First-principles data

## C12H12Br4CuN2 in P-1, +0.8% biaxial strain in the (100) plane
HSE06+D3(BJ) results
average volume per atom: 12.1 A^3/atom
experimental value: unstrained C12H12Br4CuN2 (P-1): volume = 12.62 Å³/atom (120 K, diffraction)

## HgSe in Pnma
r2SCAN+rVV10 results
average volume per atom: 27.3 A^3/atom
experimental value: HgSe (F-43m): volume = 27.98 Å³/atom (diffraction)

## α-CF4 in C2/c
r2SCAN+D3(BJ) results
remark: doubtful: two programs disagree under rVV10
average volume per atom: 12.6 A^3/atom
experimental value: volume = 13.32 Å³/atom (diffraction)

## Hf3Zr3CoSb2 in P-62m
PET-OMat-S (machine-learned potential) results
average volume per atom: 21.1 A^3/atom

## C7H10O5 in P1
r2SCAN+rVV10 results
remark: doubtful
average volume per atom: 8.3 A^3/atom
experimental value: volume = 8.71 Å³/atom (100 K, diffraction)

## CoNb6 in I4/mmm, ε_[001] = +1.5%, uniaxial
PET-MAD-S 1.6 (machine-learned potential) results
average volume per atom: 17.0 A^3/atom

## ordered Hf0.5Zr0.5Mo2O8 in Pm, biaxial ε_∥ = +1.6%, (001) plane
PET-OMAD-S (machine-learned potential) results
average volume per atom: 18.3 A^3/atom

## SnCd4Se4Te in R3m
r2SCAN meta-GGA results
average volume per atom: 24.7 A^3/atom

## Cd2STe in R3m, R3m order with 12% unlike pairs
SevenNet-l3i5 (machine-learned potential) results
average volume per atom: 31.0 A^3/atom

## BaWO4 in Cmcm
r2SCAN meta-GGA results
average volume per atom: 14.2 A^3/atom

## Ti8CoPd3 in P4/mmm, biaxial ε_∥ = +3%, (110) plane
DFT (PBEsol) results
average volume per atom: 15.6 A^3/atom

## TiTa2NiAl8 in Fmmm, Fmmm site ordering, fraction of unlike pairs = 100%
r2SCAN meta-GGA results
average volume per atom: 15.2 A^3/atom